Q: What does HSE06 give for LaNi₄Ag (F4̄3m)?
A: The calculated band gap is 0.0 eV.

Task: estimate the LDA result for selenium dioxide (SeO₂) (P2₁2₁2₁).
Answer: calculated band gap 3.2 eV

Q: What does rev-vdW-DF2 give for L10 AuCu (+1.6% [110] uniaxial strain)?
A: The calculated band gap is 0.0 eV.

Task: estimate the r2SCAN result for ordered Hf₀.₅Zr₀.₅TiVRu (P4̄m2) (remark: not the ground state).
Answer: calculated band gap 0.0 eV

Task: estimate the HSE06 result for MgTa2Pt4Zn (R-3m) (on the lattice of MgHf2Pt4Zn).
Answer: calculated band gap 0.0 eV

Q: What does r2SCAN+rVV10 give for WV3S2Se6 (P3m1)?
A: The calculated band gap is 0.0 eV.

Task: estimate the DD-r2SCANH result for BaP₂O₄H₄ (Ccce) (uniaxial ε_[001] = +1%, ε⊥ = 0).
Answer: calculated band gap 8.3 eV

Q: What does PBEsol+DMFT give for Rb₂NiCl₅ (I4mm)?
A: The calculated band gap is 0.4 eV.

Task: estimate the HLE17 result for ordered Hg₀.₅Cd₀.₅S₀.₇₅Te₀.₂₅ (P4mm).
Answer: calculated band gap 0.0 eV

Q: What does LDA give for HfVS₄ (C2/m) (fixed HfSnS₄ cell)?
A: The calculated band gap is 0.0 eV.

Q: What does rSCAN give for tin (Sn) (P6/mmm)?
A: The calculated band gap is 0.0 eV.
Experimentally, Sn (α (gray tin), Fd-3m) has a band gap of 0.0 eV (zero-gap).

Q: What does TPSS give for TaW2Mo5 (P42/mmc)?
A: The calculated band gap is 0.0 eV.

Q: What does WC give for ZrMnSb (P4/nmm)?
A: The calculated band gap is 0.0 eV.

Task: estimate the PBEsol result for Rh₅Pd₄ (I4/mmm).
Answer: calculated band gap 0.0 eV

Task: estimate the PBEsol result for Ba₃La₆CoRu₂ (P3̄1m).
Answer: calculated band gap 0.0 eV

Q: What does HSE06 give for Hf2ZrMoSe8 (C2/m)?
A: The calculated band gap is 0.0 eV.

Task: estimate the CAM-B3LYP result for C₂₂H₁₈N₄O₆S₂ (P2₁/c) (uniaxial ε_[100] = +1.5%, ε⊥ = 0) (remark: doubtful: the k-mesh, or the interpolation on it, may be too coarse).
Answer: calculated band gap 4.5 eV

Q: What does PBEsol give for ordered La₄AsSbSe₀.₅S₁.₅ (C2/m)?
A: The calculated band gap is 0.0 eV.

Q: What does B3PW91 give for Pb₂AlBiO₆ (I4/m)?
A: The calculated band gap is 2.0 eV.

Q: What does revPBE0 give for BaScAuTe₃ (Cmcm) (biaxial ε∥ = -2.4%, (001) plane)?
A: The calculated band gap is 1.5 eV.

Q: What does HSE06 give for ordered K₀.₅Na₀.₅SrCl₃ (R3)?
A: The calculated band gap is 6.7 eV.

Q: What does HSE06 give for PtAl (P63/mmc)?
A: The calculated band gap is 0.0 eV.
Measurements on PtAl (P213) find a band gap of 0 eV (a metal, no gap).

Task: estimate the r2SCAN result for Ba₃SrAu₂O (C2/m) (uniaxial ε_[010] = +1%, ε⊥ = 0).
Answer: calculated band gap 0.0 eV

Q: What does mBEEF give for Cu₆MoO₈ (Pm3̄) (-3.6% [110] uniaxial strain)?
A: The calculated band gap is 0.0 eV.